Simulation summary

When Sc2HfN3 (space group C2/m) is calculated with r2SCAN, the volume is 11 Å³/atom.
When orthorhombic ZnV3 (space group No. 65) is calculated with r2SCAN, the volume is 13 Å³/atom.
We ran r²SCAN+rVV10 on trigonal Al2Ca2S5 (space group No. 164) and found that its volume is 22 Å³/atom.
We ran r2SCAN on PrAu2In4 (space group Pnma) and found that its volume is 23 Å³/atom. As measured, it has a volume of 22.42 Å³/atom (293 K, diffraction).